Formula; Space group; Case; Functional; Remark; Result; expt.
AlCrRh4Ga2; P4/mmm; -; r²SCAN; -; "vt (polycrystal) 3.094 km/s; θD^el 432.5 K"; -
Pb4Sb6S13; P1; -; HSE06; -; electron effective mass m* 0.35 mₑ; -
Cu₅Al₆; Immm; -; PET-OMat-S (machine-learned potential); -; cell volume per atom 14.0 Å³ per atom; -
ordered W₀.₅Mo₀.₅Se₂; P-6m2; P-6m2 chemical order, 50% hetero-pairs; r2SCAN+D3(BJ); -; cell volume per atom 20.5 Å³ per atom; -
Hg9Li; Pmmm; on the lattice of Ag9Li; PBEsol; -; "avg. NN distance rNN 2.758 Å; average nearest-neighbor distance at the 12-coordinate Hg site 2.866 Å"; -
Nb₃VAu₂; P-1; -; HSE06; doubtful: it includes the strain energy of another functional's geometry; energy per atom referenced to the Amm2 atomic arrangement 2.364 meV atom⁻¹; -
Ag₂Co₅Cu; Cmmm; -; PBEsol; without LO-TO splitting; ω_max(Γ) 278 cm^-1; -
MnCo₇; P-6m2; -; HSE06; doubtful: it relaxed to a cell whose proportions differ from the given one's by over 8%; "average DOS within approximately ±0.2 eV of the Fermi level 0.222 states/eV per atom; near-EF spin polarization 15.36 %; largest local magnetic moment (spin contribution) 4.030 Bohr magnetons"; -
HMgOF; Pmn2₁; -; SCAN0; -; calculated Eg^dir 8.118 eV; -
CsScH₂P₂O₈; P2₁/c; uniaxial strain ∥ [100]: +3%; r²SCAN; doubtful; hole conductivity effective mass (directional harmonic mean) 4.098 mₑ; -
ordered Sn₀.₅Ge₀.₂₅Si₀.₂₅; R3m; -; vdW-DF-C09; -; average DOS within approximately ±0.2 eV of the Fermi level 0.101 states/eV per atom; -
ordered Sn₀.₁₂₅Si₀.₈₇₅; P-4m2; with the lattice vectors of GeSi₇; MS2; -; calculated bandgap energy 0.54 eV; -
Sn3Mg2Se2Te3; Immm; +0.75% biaxial strain in the (001) plane; HSE06; -; cell volume per atom 28.2 Å³ per atom; -
Co₇Cu; Fm-3m; with the lattice vectors of Pd₇Cu; PBEsol+SOC; -; "average DOS within approximately ±0.2 eV of the Fermi level 1.659 states/eV per atom; largest local magnetic moment (spin contribution) 1.855 Bohr magnetons; largest absolute orbital contribution to an atom's magnetic moment 0.126 Bohr magnetons"; -
Pb3MgTeSSe2; C2/m; -; SOGGA; doubtful: it includes the strain energy of another functional's geometry; heat of formation -0.57 eV/atom; -
BiInO3; Pnma; -; GAM; -; cell volume per atom 14.6 Å³ per atom; volume = 13.99 Å³/atom (diffraction)